Calculated properties

Cu2Th (space group P6/mmm, no. 191) was studied in DFT-LDA, where its density of states within about 0.2 eV of the Fermi level equals 0.697 states/eV per atom and its mean Fermi velocity equals 4.188 10⁵ m/s.
Within PET-OMAD-S (machine-learned potential), tetragonal SiS2 (+0.8% (001) biaxial strain) is found to have an energy relative to the unstrained cell of 0.116 meV/atom and a mean in-plane stress, positive in tension of 0.105 GPa.
In experiments on Ba2LaRuO6 (P-1) at ambient pressure, the ordered moment is 1.96 μB (powder, for Ru, neutron diffraction). Ba2LaRuO6 (space group R-3) (at 5 GPa) was studied in WC, where its largest spin moment on one atom equals 1.510 μB.
Ta4GeC3 (space group P-43m, no. 215) was studied in WC (remark: without LO-TO splitting), where its highest zone-center phonon equals 698 cm-1.
Within SevenNet-l3i5 (machine-learned potential), NbP (space group Fm-3m, no. 225) is found to have a volume of 16.4 Å³/atom.
MgCdTe2 (space group I-42d) was studied in SevenNet-l3i5+D3(BJ) (machine-learned potential), where its shear modulus (Hill average) equals 10.95 GPa, its Young's modulus (Hill average) equals 30.02 GPa, its elastic constant C11 equals 47.05 GPa, its elastic constant C12 equals 35.01 GPa, its elastic constant C13 equals 34.84 GPa and its elastic constant C33 equals 46.60 GPa.
Within rSCAN, HfCo2Si2 (space group I4/mmm, no. 139) (-1.5% (001) biaxial strain) is found to have a density of states within about 0.2 eV of the Fermi level of 0.410 states/eV per atom.
Within WC, SnPb2O4 (space group I4/mmm, no. 139) is found to have a calculated smallest direct gap of 1.983 eV.
Bi3Sr5 (space group P63/mcm, no. 193) (uniaxial [11-20] strain of -0.75%) was studied in GGA-PBEsol, where its mean transverse strain equals 0.185 %.
Experimentally, TiO2 (tetragonal) has a static permittivity of 100 (at 1 MHz). Within GGA-PBE, TiO2-II (space group Pbcn, no. 60) is found to have a static dielectric constant of 81.8.
Within HSE, BaCaTi2O6 (space group P4/mmm) (at 8 GPa) is found to have a calculated smallest direct gap of 3.670 eV.
When W0.5Mo0.5Se2 (alloy, P63/mmc) is measured, the smallest direct gap is 1.6 eV (80 K, reflectance). Within HSE, ordered W0.5Mo0.5Se2 (space group P-6m2, no. 187) is found to have a calculated smallest direct gap of 1.881 eV.
SnHfO4 (space group P-3m1, no. 164) was studied in GGA-PBEsol, where its electron effective mass equals 0.47 m_e.
La3FeAl2O9 (space group P4/mmm) was studied in vdW-DF (remark: doubtful: it includes the strain energy of another functional's geometry), where its formation energy equals -3.14 eV/atom.
Within PBE0, NaBrF (space group I4/mmm, no. 139) is found to have a calculated smallest direct gap of 3.089 eV.
SnSiCrO6 (space group R3, no. 146) (fixed SnSiMoO6 cell) was studied in rev-vdW-DF2, where its mean distance to the nearest neighbour equals 1.864 Å and its mean distance from the Cr site to its 6 nearest neighbours equals 1.985 Å.
Within GGA-PBE, ordered Mg0.75Cd0.25O (space group Pm-3m, no. 221) (-0.5% (111) biaxial strain) is found to have an electron effective mass of 0.25 m_e.
Within HSE06@PBE, a free-standing 2D crystal of ordered Zn0.5Hg0.5Br2 is found to have an ionization potential of 7.49 eV.
Within GGA-PBEsol, InPt3 (space group Pm-3m, no. 221) (fixed Ag3In cell) is found to have a mean distance to the nearest neighbour of 2.926 Å and a mean distance from the Pt site to its 12 nearest neighbours of 2.926 Å.
In experiments on unstrained GaAs (F-43m), the volume is 22.59 Å³/atom (diffraction). wurtzite GaAs (space group P63mc, no. 186) (uniaxial [1-100] strain of -0.8%) was studied in Tersoff (force field), where its volume equals 22.5 Å³/atom.
Within DFT-LDA, Ta (space group Fm-3m, no. 225) (remark: doubtful: the cell is unstable against strain in DFT) is found to have an elastic constant C11 of 80.94 GPa, an elastic constant C12 of 297.7 GPa and an elastic constant C44 of 24.08 GPa.
TeMoO6 (space group P4/mmm) (at 1.5 GPa) was studied in GGA-PBEsol (remark: doubtful: the average over energy may be far from the value at the Fermi level itself, and can even change the other way), where its density of states within about 0.2 eV of the Fermi level equals 0.126 states/eV per atom.
As measured, unstrained La2SO6 (monoclinic, C2/c) has a band gap of 5.3 eV. Within GGA-PBE, La2SO6 (space group C2/c, no. 15) (-0.8% (010) biaxial strain) is found to have a calculated band gap of 4.78 eV.
Within GGA-PBE, TiSiO4 (space group F-43m, no. 216) is found to have a lattice constant a of 7.951 Å, a density of 1.849 g/cm³ and a mean distance to the nearest neighbour of 1.662 Å.